r2SCAN run on AsCl₅Rb₂ (space group #107) (remark: doubtful) finished: hole mass (harmonic mean over directions) = 2.259 m_e
LDA run on Hg₄STe₃ (space group #160) finished: formation energy = -0.15 eV per atom
r2SCAN run on monoclinic Ga₂Se₃ finished: volume = 25.2 Å³ per atom [experimental value: volume = 24.56 Å³/atom (diffraction)]
LDA run on MgAg2SnSe4 (space group P-42m), +3% uniaxial strain along [001], other dimensions held finished: density of states within about 0.2 eV of the Fermi level = 0.150 states/eV per atom
PBEsol run on MoV (space group #227) (remark: without LO-TO splitting) finished: highest zone-center phonon frequency = 300 cm⁻¹
mTASK run on Sr3InPO3 (space group P63/mmc) finished: calculated smallest direct gap = 1.572 eV
r2SCAN run on LuNbO₈Si₂ (space group #82) finished: hole mass (harmonic mean over directions) = 1.608 m_e
PBEsol run on Ti5HfSb2 (space group P-4m2) finished: lowest optical phonon at the zone centre (negative if imaginary) = 89.10 cm⁻¹
PET-OMat-S (machine-learned potential) run on AuCuZn₂ (space group #59) finished: formation energy = -0.17 eV per atom
PBEsol+DMFT run on MgMoRh₂ (space group #123) finished: largest lasting moment of a d shell in the paramagnet = 0.137 μB, largest instantaneous moment of a d shell = 1.793 μB, mass enhancement of the quasiparticles = 1.136
r2SCAN+rVV10 run on Nb₅V (space group #65) finished: density of states within about 0.2 eV of the Fermi level = 1.512 states/eV per atom
PBEsol run on BiTi₂V (space group #123) finished: elastic constant C13 = 82.15 GPa, elastic constant C33 = 216.1 GPa, elastic constant C44 = 45.66 GPa, Poisson's ratio (Hill average) = 0.314, longitudinal speed of sound in a polycrystal = 4.812 km/s, transverse speed of sound in a polycrystal = 2.504 km/s
HSE06 run on Br₄GaMoO (space group #5) finished: largest spin moment on one atom = 0.523 μB
PBEsol run on Lu₆NbO₁₂ (space group #148) finished: bulk modulus = 170 GPa
vdW-DF3-opt1 run on Al2GaB2P5 (space group Cm), +4.5% uniaxial strain along [010] finished: calculated smallest direct gap = 0.694 eV
HSE06 run on BaCN₂ (space group #166), +1% biaxial strain in the (0001) plane, other dimensions held finished: calculated band gap = 3.97 eV